Simulation summary

With PET-OMAD-S (machine-learned potential), we obtain for Rb2Mg2PAs (P4mm) (remark: without LO-TO splitting) a highest phonon wavenumber at q = 0 (without LO–TO splitting) of 309 cm⁻¹.

With DFT-PBEsol, we obtain for MgZn3O4 (P-4m2) (+2% biaxial strain in the (001) plane) a strain energy E_s of 2.553 meV/atom and an avg. in-plane stress (+ = tension) of 1.724 GPa.

With DFT (LDA), we obtain for MgCo2In (Fm-3m) an enthalpy of formation of 0.01 eV/atom.

Calculations on C2Cl4S2 (P21/c, No. 14) with PET-OMat-S+D3(BJ) (machine-learned potential) (remark: without LO-TO splitting) yield a highest phonon wavenumber at q = 0 (without LO–TO splitting) of 824 cm⁻¹.

With HSEsol, we obtain for zinc tin phosphide (P-4m2, No. 115) (under biaxial strain of +1% in the (001) plane) a computed band-gap energy of 1.21 eV. When unstrained ZnSnP2 (I-42d) is measured, the band gap is 1.45 eV (298 K).

With DFT (r2SCAN), we obtain for SrZn2O3 (Immm) a harmonic mean of the directional hole effective masses of 1.042 mₑ.

Calculations on RbCeS2 (R-3m, No. 166) (uniaxial strain ∥ [1-100]: +2.4%) with MACE-MPA-0 (machine-learned potential) yield a lowest Γ-point phonon frequency excluding acoustic modes (imaginary reported as negative) of 63.11 cm⁻¹.

With hybrid DFT (HSE06), we obtain for HfTiGe4 (Amm2, No. 38) (under biaxial strain of +2.4% in the (001) plane) a mean atomic volume of 17.3 Å³/atom.

With r2SCAN+D3(BJ), we obtain for TaVPt6 (Cmmm, No. 65) (under biaxial strain of +0.8% in the (001) plane) a mean atomic volume of 15.1 Å³/atom.

Calculations on Ti2MoAl (Fm-3m, No. 225) with DFT (LDA) yield a mean atomic volume of 15.1 Å³/atom.

With PBEsol+D3(BJ), we obtain for Li5PSe (P4/mmm, No. 123) (in the unit cell of Li5PS) a mean high-frequency relative permittivity of 6.084, a direction-averaged n(0) of 2.467 and an extraordinary minus ordinary refractive index of 0.010.

Calculations on Cu3AuAg8 (C2/m, No. 12) with DFT (r2SCAN) yield a calculated density of 10.87 g/cm³, a mean nearest-neighbour distance of 2.772 angstrom, an a of 9.366 angstrom, a cell parameter along the b axis of 8.490 angstrom, a c of 4.884 angstrom and a β angle of the conventional unit cell of 100.2 °.

Calculations on Ga3AlP2Sb2 (R3m, No. 160) with DFT (LDA) yield a lowest Γ-point phonon frequency excluding acoustic modes (imaginary reported as negative) of 38.97 cm⁻¹.

Calculations on NbInO2 (R-3m, No. 166) (in the unit cell of VInO2) with DFT-PBEsol (remark: without LO-TO splitting) yield a highest phonon wavenumber at q = 0 (without LO–TO splitting) of 547 cm⁻¹.

With DFT (LDA), we obtain for RbTlPb2Cl6 (R3, No. 146) an enthalpy of formation of -1.41 eV/atom.

Calculations on Cs2K2Cu3Ag (Pmm2, No. 25) with AM05 yield an average DOS within approximately ±0.4 eV of the Fermi level of 0.384 states/eV per atom and an energy relative to the composition-weighted average of Cs4Cu3Ag and K4Cu3Ag in their Pmm2 forms of 11.66 meV/atom.

Calculations on In2PSb (C2/m, No. 12) with PET-OMAD-S (machine-learned potential) yield a mean atomic volume of 23.8 Å³/atom.

With LAK, we obtain for CsTlIn2I4 (P2/m) (remark: doubtful) an electron band mass of 0.36 mₑ.

With DFT-PBEsol, we obtain for RhPt3 (Pm-3m, No. 221) a mean atomic volume of 14.6 Å³/atom.

With SevenNet-l3i5 (machine-learned potential), we obtain for Au2In2SnSb (R3m, No. 160) a lowest Γ-point phonon frequency excluding acoustic modes (imaginary reported as negative) of 23.02 cm⁻¹.

Calculations on Sr3AsSb (Pmmn, No. 59) with evGW@r2SCAN yield a computed band-gap energy of 1.40 eV.

With optB86b-vdW, we obtain for chalcopyrite silver gallium diselenide a mean atomic volume of 25.0 Å³/atom. When AgGaSe2 (I-42d) is measured, the volume is 24.26 Å³/atom (diffraction).

With MS-PBEl, we obtain for Ta2Pd (I4/mcm, No. 140) a mean atomic volume of 17.1 Å³/atom.

Calculations on CdCo3Ge2 (P6/mmm, No. 191) with hybrid DFT (HSE06) (remark: doubtful: it includes the strain energy of another functional's geometry) yield an enthalpy of formation of 0.00 eV/atom.